Calculated properties

Task: estimate the DFT-PBEsol result for tetragonal AgPb (space group P4/mmm).
Answer: volume 22.9 Å³/atom

Task: estimate the DFT (LDA) result for tetragonal ordered Al0.5In0.5Se (space group I4/mcm).
Answer: volume 22.6 Å³/atom

Q: What does PBE+D3 give for tetragonal ordered Mg0.5Hg0.5S (space group P-4m2) (biaxially strained by +1% in the (001) plane)?
A: The volume is 24.3 Å³/atom.

Task: estimate the DFT-PBEsol result for tetragonal ordered Sc0.5Al0.5N (space group P-4m2).
Answer: volume 12.3 Å³/atom

Task: estimate the SevenNet-0 (machine-learned potential) result for hexagonal AgBaAs (space group P-6m2).
Answer: volume 29.0 Å³/atom
When AgBaAs (P63/mmc) is measured, the volume is 27.32 Å³/atom (diffraction).

Task: estimate the MS2 result for tetragonal ordered Ge0.25Si0.75 (space group P-4m2) (biaxially strained by +3.6% in the (110) plane).
Answer: volume 21.6 Å³/atom

Task: estimate the PET-OMAD-S (machine-learned potential) result for smithsonite (ZnCO3) (space group R-3c).
Answer: volume 9.3 Å³/atom
Experimentally, it has a volume of 9.39 Å³/atom (diffraction).

Q: What does DFT (LDA) give for alpha-zirconium?
A: The volume is 21.7 Å³/atom.
Measurements on Zr (P63/mmc) find a volume of 23.28 Å³/atom (diffraction).

Q: What does RPBE give for HT-lithium cobalt oxide?
A: The volume is 8.5 Å³/atom.
Measurements on LiCoO2 (R-3m) find a volume of 8.04 Å³/atom (298 K, diffraction).

Q: What does DFT-PBEsol give for orthorhombic SrPd2P2 (space group Fmmm)?
A: The volume is 17.2 Å³/atom.
Experimentally, SrPd2P2 (I4/mmm) has a volume of 17.48 Å³/atom (diffraction).

Task: estimate the DFT-PBEsol result for tetragonal WTaCuAl5 (space group P4/mmm).
Answer: volume 14.9 Å³/atom

Q: What does DFT-PBE give for GaSb (gallium antimonide) (biaxially strained by -0.75% in the (110) plane)?
A: The volume is 30.0 Å³/atom.